Simulation summary

Task: estimate the PET-OMat-S+D3(BJ) (machine-learned potential) result for Al2PAs [R-3m].
Answer: formation energy per atom -0.21 eV/atom

Q: What does HISS give for PrRhSi [P4/nmm, no. 129] (lattice fixed to that of PrCoSi)?
A: The calculated band-gap energy is 0.00 eV.

Q: What does SevenNet-0 (machine-learned potential) give for Ca4Hf3RuO12 [P4/mmm] (remark: without LO-TO splitting)?
A: The highest Γ-point phonon frequency is 812 1/cm.

Q: What does PBEsol give for Mn₄Co₂GaSi [P-4m2, no. 115] ((001)-plane biaxial strain: +1.2%) (remark: doubtful)?
A: The unit-cell parameter a is 3.998 Å, the lattice parameter c is 5.557 Å, the D_calc is 8.142 g cm⁻³, the average nearest-neighbor distance ⟨d_NN⟩ is 2.422 Å, the minimum first-shell distance around Ga is 2.456 Å and the d_max from Ga to its first coordination shell is 2.460 Å.

Q: What does EAM (force field) give for AuCu2Al [P4/mmm]?
A: The bulk elastic modulus is 113 GPa.

Q: What does r2SCAN give for BaNb2O6 [Pmma] (+2.4% biaxial strain in the (001) plane) (remark: doubtful)?
A: The orientationally averaged effective hole mass (harmonic average) is 2.851 mₑ.

Q: What does PBEsol give for Ir2Co5 [R-3m] (+2.25% biaxial strain in the (0001) plane, other dimensions held) (remark: doubtful)?
A: The energy relative to the unstrained structure is 23.16 meV per atom.

Task: estimate the MACE-MPA-0 (machine-learned potential) result for Ta₆FeBi₂ [P-62m, no. 189].
Answer: arithmetic mean of the Voigt and Reuss shear moduli 54.94 GPa, Hill-averaged Young's modulus 149.3 GPa, elastic stiffness coefficient c11 227.7 GPa, elastic stiffness coefficient c12 149.5 GPa, elastic stiffness coefficient c13 147.8 GPa and elastic stiffness coefficient c33 242.4 GPa

Task: estimate the PBEsol result for ErIrSi₃ [I4mm, no. 107] (+0.8% axial strain in the [001] direction).
Answer: volume 16.8 Å3/atom

Task: estimate the PET-OMAD-S (machine-learned potential) result for orthorhombic WP.
Answer: volume 14.3 Å3/atom
When it is measured, the volume is 14.39 Å³/atom (diffraction).

Q: What does LDA give for Li₂MgCl₂Br₂ [Cmmm, no. 65] (remark: doubtful)?
A: The orientationally averaged effective hole mass (harmonic average) is 0.757 mₑ.

Q: What does PBEsol give for NbIr2 [Fd-3m] (remark: without LO-TO splitting)?
A: The highest Γ-point phonon frequency is 293 1/cm.